DFT results

When BaTiN2 (I-42d) (at 5 GPa) is calculated with DFT-r2SCAN, the volume change is -4.601 %.

When Mg2In (P-62m) is calculated with DFT-PBEsol, the formation energy is -0.11 eV atom⁻¹.

We ran PBEsol+DMFT on MnP-type SV (+1% biaxial strain in the (001) plane) and found that its largest paramagnetic-state d-shell local moment at long times is 0.411 μB, its maximum equal-time d-shell moment is 1.892 μB and its quasiparticle mass enhancement is 1.505.

When MgCd2Zn2O5 (R3m) (-2% biaxial strain in the (10-10) plane) is calculated with DFT-PBEsol, the lowest zone-center optical phonon frequency (negative if imaginary) is 26.27 cm⁻¹.

When MoTa (Fd-3m) is calculated with DFT-r2SCAN (remark: without LO-TO splitting), the highest phonon wavenumber at q = 0 (without LO–TO splitting) is 229 cm⁻¹.

When BaCo2N2Pd2Sr3 (Fmmm) (+0.5% biaxial strain in the (010) plane) is calculated with DFT-r2SCAN, the a is 7.010 Å, the lattice parameter b is 10.77 Å, the cell parameter along the c axis is 11.12 Å, the volumetric mass density is 6.001 g/cm³, the average nearest-neighbor distance is 2.439 Å and the distance from barium to the closest atom in its first coordination shell is 2.840 Å.

When HfAlSi (Fdd2) is calculated with DFT-PBEsol (remark: without LO-TO splitting), the highest phonon wavenumber at q = 0 (without LO–TO splitting) is 333 cm⁻¹.

We ran PBEsol+DMFT on N3Sc2Ti (Immm) and found that its largest paramagnetic-state d-shell local moment at long times is 0.073 μB, its maximum equal-time d-shell moment is 1.364 μB and its quasiparticle mass enhancement is 1.101.

When scheelite-type BiNaO8W2 (I-4) is calculated with DFT-r2SCAN, the lowest zone-center optical phonon frequency (negative if imaginary) is 63.25 cm⁻¹, the average high-frequency dielectric constant is 4.460, the n_avg (long-wavelength limit, mean over directions) is 2.112 and the optical anisotropy Δn (n_e − n_o) is -0.061.

When VWN2 (P-62m) is calculated with DFT-HSE06 (remark: doubtful: it includes the strain energy of another functional's geometry), the formation energy is -0.79 eV atom⁻¹.

When O2Y (Amm2) is calculated with MACE-MPA-0 (machine-learned potential), the frequency of the highest optical mode at Γ in the computed cell is 758.6 cm⁻¹.

We ran DFT-PBEsol on InB4P5 (Imm2) and found that its density of states within about 0.2 eV of the Fermi energy is 0.125 states/eV per atom, its Hill shear modulus is 85.41 GPa, its aggregate Young's modulus Y (VRH) is 210.5 GPa, its Poisson's ratio (Voigt–Reuss–Hill average) is 0.232, its Vickers hardness (empirical model) is 12.90 GPa and its longitudinal sound velocity v_l (polycrystalline) is 7.991 km s⁻¹.

When AlMo5NbPt (Pmm2) is calculated with PET-MAD-S 1.6 (machine-learned potential), the bulk modulus B is 205 GPa.

When Fe3Ni2 (C2/m) is calculated with PET-OMat-S (machine-learned potential) (remark: without LO-TO splitting), the highest phonon wavenumber at q = 0 (without LO–TO splitting) is 283 cm⁻¹.

We ran DFT-HSE06 on SiSn (P63mc) (-1% biaxial strain in the (0001) plane) and found that its V/N is 26.7 Å^3/atom.

We ran DFT (LDA) on InPt2Ti (Fm-3m) and found that its density of states within about 0.2 eV of the Fermi energy is 0.793 states/eV per atom, its average band velocity magnitude at E_F is 3.862 10⁵ m/s, its elastic stiffness coefficient c11 is 189.5 GPa, its elastic stiffness coefficient c12 is 213.1 GPa and its elastic stiffness coefficient c44 is 53.25 GPa.

When SrMgO2 (R-3m) is calculated with rigid-ion Morse (force field), the V/N is 13.0 Å^3/atom.

When beta-As2Te3 (R-3m) (-1.5% uniaxial strain along [0001]) is calculated with r²SCAN+D3(BJ), the a is 4.057 Å, the cell parameter along the c axis is 29.25 Å, the volumetric mass density is 6.367 g/cm³, the average nearest-neighbor distance is 2.856 Å, the distance from arsenic to the closest atom in its first coordination shell is 2.827 Å and the maximum distance from As to its first-shell neighbors is 2.970 Å. In the lab, unstrained As2Te3 (R-3m) shows a = 4.047, c = 29.492 Å (300 K, powder diffraction). In the lab, unstrained As2Te3 (monoclinic, C2/m) shows a density of 6 g/cm³ (single crystal, 293 K).

We ran TM on B2 AlRu (Pm-3m) (+4.5% shear strain between [001] and [110]) and found that its calculated bandgap is 0.00 eV. Experimentally, unstrained AlRu (Pm-3m) has a band gap of 0 eV (metallic, no gap).

We ran DFT (LDA) on Sc3AlN (Pm-3m) and found that its density of states within about 0.2 eV of the Fermi energy is 0.441 states/eV per atom.

When Sn6Se2Te3S (C2) is calculated with DFT-PBEsol, the V/N is 28.2 Å^3/atom.

When C3SiSn2 (Imm2) is calculated with DFT-PBEsol, the V/N is 13.8 Å^3/atom.

When CsGa2RbS4 (C2) is calculated with r²SCAN+SOC, the harmonic mean of the directional hole effective masses is 1.986 m₀.

When AlB2Hf4Te (P-6m2) is calculated with DFT-PBEsol, the bulk modulus B is 120 GPa.

We ran rVV10 on CsTaOI3Br (P1) and found that its V/N is 33.4 Å^3/atom.

We ran DFT-HSE06 on InS2Ta (P-6m2) (-1.2% uniaxial strain along [0001]) and found that its density of states within about 0.2 eV of the Fermi energy is 0.322 states/eV per atom and its average band velocity magnitude at E_F is 4.759 10⁵ m/s.

We ran PBE0 on AgTeTl (Pnma) (+1.6% biaxial strain in the (001) plane) and found that its calculated bandgap is 1.70 eV.

When Mo4Nb3Ti (P4/mmm) is calculated with PET-OMat-S (machine-learned potential), the lowest zone-center optical phonon frequency (negative if imaginary) is 43.80 cm⁻¹.

When Al2Pd (Fm-3m) (+1.2% biaxial strain in the (001) plane) is calculated with PET-MAD-S 1.6 (machine-learned potential) (remark: without LO-TO splitting), the highest phonon wavenumber at q = 0 (without LO–TO splitting) is 281 cm⁻¹.

We ran HISS on AlBiGaSb (Cc) and found that its calculated minimum direct band gap is 0.915 eV.

When Ta5W3 (P4/mmm) is calculated with DFT-HSE06, the V/N is 17.1 Å^3/atom.

We ran DFT-r2SCAN on Ge3PdSr (Fmm2) and found that its density of states within about 0.4 eV of the Fermi energy is 0.323 states/eV per atom.